With DFT (PBE), we obtain for WC-type NbN in P-6m2 (ε_biax = -3.6% in the (10-10) plane, all other strains zero) a mean nearest-neighbour distance of 2.172 Å, a distance from niobium to the closest atom in its first coordination shell of 2.172 Å and a maximum distance from Nb to its first-shell neighbors of 2.191 Å.
Calculations on SnTe2 in P63mc with DFT (LDA) yield a bulk modulus K of 54 GPa.
With DFT (PBE), we obtain for ZrTaC2 in R-3m an average volume per atom of 12.0 Å3/atom.
With DFT (r2SCAN), we obtain for cubic perovskite CsCdF3 in Pm-3m (+2% biaxial strain in the (001) plane, other dimensions held) (remark: doubtful) an orientationally averaged effective hole mass (harmonic average) of 1.038 m₀.
Calculations on Li2TaPO6 in R3 with SevenNet-0 (machine-learned potential) yield a bulk modulus K of 174 GPa.
With vdW-DF-C09, we obtain for Sr2RuO2S2 in Imm2 a ΔHf of -1.84 eV/atom.
Calculations on Sc2ZnSe4 spinel with PET-OMat-S (machine-learned potential) yield a ΔHf of -1.40 eV/atom.
Calculations on willemite-II Si3N4 with DFT (PBE) (remark: doubtful) yield an orientationally averaged effective hole mass (harmonic average) of 1.351 m₀.
With rigid-ion Morse (force field), we obtain for SiO2 in I4/mmm an average volume per atom of 17.7 Å3/atom. Measurements on SiO2 (P3221) find a volume of 12.54 Å³/atom (diffraction).
With DFT (PBE), we obtain for CuAu-I-type GaAs0.5Sb0.5 (-1% axial strain in the [001] direction) an a-axis lattice constant of 4.249 Å, a lattice parameter c of 5.927 Å, a volumetric mass density of 5.216 g/cm3, a mean nearest-neighbour distance of 2.563 Å, a distance from antimony to the closest atom in its first coordination shell of 2.649 Å and a maximum distance from Sb to its first-shell neighbors of 2.649 Å.
Calculations on In4P3Cl3 in Cm with DFT (LDA) yield an average volume per atom of 24.2 Å3/atom.
Calculations on Hg3Sb in Pm-3m with DFT (LDA) yield a ΔHf of 0.12 eV/atom.
With SCAN, we obtain for MAB phase Mo2AlB2 a density of states within about 0.2 eV of the Fermi energy of 0.390 states/eV per atom.
Calculations on Al4C2Sn in R3m with DFT (PBE) (remark: doubtful: it includes the strain energy of another functional's geometry) yield a ΔHf of 0.06 eV/atom.
With DFT (PBEsol), we obtain for SnSiO4 in I41/a a static εr of 17.0.
Calculations on L11 PtCu in R-3m (+1% biaxial strain in the (0001) plane) with DFT (LDA) (remark: doubtful) yield a density of states within about 0.2 eV of the Fermi energy of 0.426 states/eV per atom.